{"compound": "Sc3Ga5O12", "space_group": "Ia-3d", "method": "HSE06+D3", "theoretical minimum direct band gap [eV]": 5.58, "theoretical Eg (with SOC) [eV]": 5.58, "density [g cm⁻³]": 5.38, "energy relative to competing phases [meV/atom]": 54}
{"compound": "pyrite-type magnesium ditelluride", "method": "HSE", "theoretical minimum direct band gap [eV]": 1.89, "theoretical Eg (with SOC) [eV]": 1.78}
{"compound": "RbMoSbO6", "space_group": "Ima2", "method": "HSE", "theoretical minimum direct band gap [eV]": 3.95}
{"compound": "monoclinic Ca2Si5N8", "space_group": "Cc, No. 9", "method": "r2SCAN+rVV10", "theoretical minimum direct band gap [eV]": 3.93}
{"compound": "orthorhombic TbBS3", "space_group": "Pna2_1, No. 33", "method": "HSE", "remark": "4f levels left out", "theoretical minimum direct band gap [eV]": 3.37, "theoretical Eg (with SOC) [eV]": 3.28}
{"compound": "trigonal ZrTeS", "space_group": "P3m1, No. 156", "method": "HSE", "theoretical minimum direct band gap [eV]": 0.75}
{"compound": "tetragonal Zn4MgTe5", "space_group": "I-4, No. 82", "method": "HSE", "theoretical minimum direct band gap [eV]": 2.42}
{"compound": "βII-lithium orthovanadate", "method": "HSE", "theoretical minimum direct band gap [eV]": 5.81, "observed": "optical gap 3.87 eV (single crystal, UV-visible transmission edge)"}
{"compound": "orthorhombic potassium metatitanate", "space_group": "Cmcm, No. 63", "method": "r2SCAN+U", "theoretical minimum direct band gap [eV]": 4.15}
{"compound": "monoclinic InKO", "space_group": "C2/m, No. 12", "method": "HSE", "theoretical minimum direct band gap [eV]": 1.43}
{"compound": "Zr3TiO8", "space_group": "I-42m", "method": "HSE", "theoretical minimum direct band gap [eV]": 5.26, "theoretical Eg (with SOC) [eV]": 5.20, "density [g cm⁻³]": 5.67, "energy relative to competing phases [meV/atom]": 34}
{"compound": "KCaSiO3(OH)", "space_group": "P21", "method": "r2SCANh", "theoretical minimum direct band gap [eV]": 5.92, "density [g cm⁻³]": 2.84, "energy relative to competing phases [meV/atom]": 18}
{"compound": "tetragonal In2GeS", "space_group": "I-42d, No. 122", "method": "HSE", "theoretical minimum direct band gap [eV]": 0.61}
{"compound": "triclinic SnK2Se3", "space_group": "P-1, No. 2", "method": "HSE", "theoretical minimum direct band gap [eV]": 2.63, "theoretical Eg (with SOC) [eV]": 2.57}
{"compound": "Ba2AsCl", "space_group": "I41/amd", "method": "HSEsol", "theoretical minimum direct band gap [eV]": 1.07, "theoretical Eg (with SOC) [eV]": 1.00, "density [g cm⁻³]": 4.54, "energy relative to competing phases [meV/atom]": -17}
{"compound": "triclinic Ga4Y4O11", "space_group": "P1, No. 1", "method": "HSE", "theoretical minimum direct band gap [eV]": 3.07, "theoretical Eg (with SOC) [eV]": 2.74}
{"compound": "CaGaAlSe4", "space_group": "I-4", "method": "HSE", "theoretical minimum direct band gap [eV]": 3.80}
{"compound": "rhombohedral Bi3LuO6", "space_group": "R-3, No. 148", "method": "HSE", "theoretical minimum direct band gap [eV]": 3.68, "density [g cm⁻³]": 8.68}
{"compound": "orthorhombic yttrium molybdate", "space_group": "Pba2, No. 32", "method": "r2SCANh", "theoretical minimum direct band gap [eV]": 4.89, "density [g cm⁻³]": 3.88, "energy relative to competing phases [meV/atom]": -11, "observed": "Y2Mo3O12 (tetragonal, P-421m): density 4.79 g/cm³"}
{"compound": "monoclinic GdK3I6", "space_group": "P2_1/c, No. 14", "method": "HSE", "theoretical minimum direct band gap [eV]": 4.21, "theoretical Eg (with SOC) [eV]": 3.78}
{"compound": "AgInS2", "space_group": "Pna21", "method": "HSE", "theoretical minimum direct band gap [eV]": 1.66, "density [g cm⁻³]": 4.79, "energy relative to competing phases [meV/atom]": -63, "observed": "band gap 1.94 eV (powder, diffuse reflectance); AgInS2 (chalcopyrite, I-42d): density 5 g/cm³ (X-ray)"}
{"compound": "orthorhombic lithium aluminum disulfide", "space_group": "Pna2_1, No. 33", "method": "HSE", "theoretical minimum direct band gap [eV]": 5.40}
{"compound": "AgHg2AlTe4", "space_group": "I-42m", "method": "HSE", "theoretical minimum direct band gap [eV]": 0.91}
{"compound": "orthorhombic SnAlLiS4", "space_group": "Imma, No. 74", "method": "HSE", "theoretical minimum direct band gap [eV]": 1.87}
{"compound": "rhombohedral rubidium bromate", "space_group": "R3m, No. 160", "method": "HSE", "theoretical minimum direct band gap [eV]": 5.40}
{"compound": "pyrochlore lutetium stannate", "method": "HSE", "theoretical minimum direct band gap [eV]": 4.40}
{"compound": "tetragonal GaAgGeSe4", "space_group": "I-4, No. 82", "method": "r2SCANh", "theoretical minimum direct band gap [eV]": 2.31, "theoretical Eg (with SOC) [eV]": 2.20, "density [g cm⁻³]": 5.28, "energy relative to competing phases [meV/atom]": -4, "observed": "Ag0.5Ga0.5Ge0.5Se2 (alloy, I-42d): band gap 1.85 eV (optical absorption); GaAgGeSe4 (tetragonal, I-42d): density 5.389 g/cm³ (calculated from X-ray cell)"}
{"compound": "Sr2SiO4", "space_group": "Imma", "method": "HSE", "theoretical minimum direct band gap [eV]": 4.81}
{"compound": "triclinic AlInCu2Se2S2", "space_group": "P1, No. 1", "method": "HSEsol", "theoretical minimum direct band gap [eV]": 1.77, "density [g cm⁻³]": 4.87, "energy relative to competing phases [meV/atom]": 39}
{"compound": "orthorhombic MgLa2O4", "space_group": "Cmce, No. 64", "method": "HSE", "theoretical minimum direct band gap [eV]": 4.85, "density [g cm⁻³]": 6.34, "energy relative to competing phases [meV/atom]": 58}
{"compound": "high-pressure orthorhombic iron tetraphosphide", "method": "HSE", "theoretical minimum direct band gap [eV]": 2.19, "observed": "FeP4 (monoclinic, P21/c): band gap 0.32 eV (300 K, thermal gap, twice the resistivity activation energy, resistivity vs temperature)"}
{"compound": "BaSnF6", "space_group": "R-3", "method": "HSE", "theoretical minimum direct band gap [eV]": 7.57}